compound & space group & case & method & remark & result & observed \\
\hline
PbHgSSe & R3m & - & PET-OMat-S (machine-learned potential) & - & minimum optical phonon frequency ω$_{min}$ at the Γ point (imaginary modes negative) 14.01 cm⁻¹ & - \\
hcp Cu & - & - & PBEsol & - & volume per atom 11 Å³ per atom & Cu (Fm-3m): volume 11.81 Å³/atom (diffraction) \\
BaAg$_{2}$Ga & R$\bar{3}$m & biaxial ε$_{∥}$ = +1%, (0001) plane & PBEsol & - & volume per atom 26 Å³ per atom & - \\
wurtzite AlN & P63mc & +1% uniaxial strain along [11-20] & MEAM (force field) & without LO-TO splitting & highest Γ-point phonon frequency 803 cm⁻¹ & AlN (F-43m): highest zone-centre phonon 646 cm⁻¹ (film, infrared spectroscopic ellipsometry) \\
TaCrN$_{2}$ & P4/mmm & biaxial ε$_{∥}$ = +1.5%, (001) plane & HSE06 & - & largest atomic spin magnetic moment 3.195 μB & - \\
Pb$_{3}$HfNb$_{2}$O$_{9}$ & Cmmm & biaxial ε$_{∥}$ = -2%, (001) plane & MACE-MPA-0 (machine-learned potential) & - & energy relative to the unstrained structure 11.31 meV per atom; mean in-plane stress σ$_{∥}$ (positive = tensile) -6.711 GPa & - \\
MgZn$_{5}$O$_{6}$ & P3m1 & - & PBEsol & - & length of lattice vector a 3.247 angstrom; lattice parameter c 15.59 angstrom; calculated density 5.218 g/cm³; average nearest-neighbor distance ⟨d$_{NN}$⟩ 1.973 angstrom; shortest center-to-vertex distance in the O coordination polyhedron 1.961 angstrom; d$_{max}$ from O to its first coordination shell 1.984 angstrom & - \\
Mn$_{3}$HgSeSTe$_{2}$ & P3m1 & - & WC & doubtful & electronic DOS in a window of about ±0.2 eV centered on the Fermi energy 0.270 states/eV per atom; spin polarization near the Fermi level -43.03 % & - \\
HfGe$_{2}$SiO$_{8}$ & C2/m & - & LDA & without LO-TO splitting & highest Γ-point phonon frequency 844 cm⁻¹ & - \\
ordered WTe$_{0.75}$S$_{1.25}$ & - & 2D slab, under an in-plane biaxial strain of -1.5% & WC & - & calculated bandgap energy 0.0 eV & - \\
NbWS$_{3}$Te & Pmm2 & uniaxial [001] strain of +2.4% & LDA & doubtful & electronic DOS in a window of about ±0.4 eV centered on the Fermi energy 0.440 states/eV per atom & - \\
ordered PbSe$_{0.5}$Te$_{0.5}$ & R$\bar{3}$m & 1 GPa & PBE0@PBE & - & calculated direct band gap 1.267 eV & PbSe0.5Te0.5 (alloy, Fm-3m) at ambient pressure: band gap 0.3 eV (300 K, optical gap) \\
rock-salt YN & - & uniaxial [110] strain of +1.6% & RPBE & - & energy relative to the unstrained structure 3.248 meV per atom; uniaxial normal stress (compression negative) 4.291 GPa & - \\
ZrSi$_{3}$C$_{4}$ & P3m1 & - & GFN1-xTB (tight binding) & - & CBM effective mass 2.05 m₀ & - \\
Rb$_{2}$Co$_{3}$MnF$_{12}$ & R$\bar{3}$m & - & PBE+U & - & E$_{form}$ -2.6 eV/atom & - \\
ordered W$_{0.25}$Mo$_{0.75}$Se$_{0.5}$Te$_{1.5}$ & P3m1 & - & rev-vdW-DF2 & - & hole eff. mass (directional harmonic avg.) 1.700 m₀ & - \\
hexagonal close-packed Ag & - & - & optB88-vdW & - & calculated bandgap energy 0.0 eV & Ag (Fm-3m): band gap 0 eV (a metal, no gap) \\
CdGeP$_{2}$ chalcopyrite & - & - & MACE-MPA-0 (machine-learned potential) & - & volume per atom 23 Å³ per atom & volume 22.15 Å³/atom (diffraction) \\
rock-salt GdN & - & - & WC & - & electronic DOS in a window of about ±0.2 eV centered on the Fermi energy 0.060 states/eV per atom; spin polarization near the Fermi level 71.23 %; largest atomic spin magnetic moment 6.951 μB & GdN (Fm-3m): ordered moment 7 μB (film, 79.4 nm, for Gd, SQUID saturation magnetisation) \\
Ru$_{11}$Rh & Amm2 & - & LDA & - & electronic DOS in a window of about ±0.4 eV centered on the Fermi energy 0.834 states/eV per atom & - \\
Ta5HfC6 & P-3m1 & - & PET-MAD-S 1.6 (machine-learned potential) & - & volume per atom 11 Å³ per atom & - \\
Y3Sc2InN6 & P3m1 & - & PBEsol & - & E$_{form}$ -1.5 eV/atom & - \\
PbGe3 & R3m & - & PBE & - & electronic DOS in a window of about ±0.2 eV centered on the Fermi energy 0.160 states/eV per atom; ⟨v$_{F}$⟩ 6.126 10⁵ m/s & - \\
In$_{2}$AlSb$_{3}$ & I$\bar{4}$m2 & - & PBE & without LO-TO splitting & highest Γ-point phonon frequency 295 cm⁻¹ & - \\
Sr$_{2}$BiFeO$_{6}$ & Fm$\bar{3}$m & - & PBEsol & not the ground state; doubtful & B$_{0}$ 130 GPa & - \\
Cu$_{2}$SnS$_{3}$ & Cc & - & SevenNet-l3i5 (machine-learned potential) & - & E$_{form}$ -0.3 eV/atom & formation enthalpy -264 kJ/mol (from its formation enthalpy from sulphides) \\
FeSi-type OsSi & P2$_{1}$3 & - & AM05 & - & Poisson's ratio ν$_{H}$ in the Hill approximation 0.327 & - \\
cubic SrTiO3 & Pm-3m & at 3 GPa & GW (G₀W₀@PBE) & - & calculated direct band gap 3.711 eV & SrTiO3 (Pm-3m) at ambient pressure: smallest direct gap 3.74 eV (photoelectrolysis quantum efficiency) \\
Cu$_{3}$In & Pm$\bar{3}$m & in the Cu$_{3}$Ge lattice & PET-MAD-S 1.6 (machine-learned potential) & - & G$_{Hill}$ 73.02 GPa; E$_{VRH}$ 194.0 GPa; elastic modulus C$_{11}$ 241.0 GPa; elastic modulus C$_{12}$ 162.1 GPa; elastic modulus C$_{44}$ 110.1 GPa; Poisson's ratio ν$_{H}$ in the Hill approximation 0.328 & - \\
Sr$_{2}$NbTiO$_{6}$ & P4/mmm & - & SevenNet-l3i5 (machine-learned potential) & - & elastic modulus C$_{44}$ 67.26 GPa & - \\
CdBeSSe & P3m1 & - & HSE06@PBE & - & calculated bandgap energy 2.0 eV & - \\
MnCoF$_{4}$ & Cmmm & uniaxial [100] strain of +0.8% & LDA+U & doubtful: it includes the strain energy of another functional's geometry & energy relative to the unstrained structure 0.664 meV per atom & - \\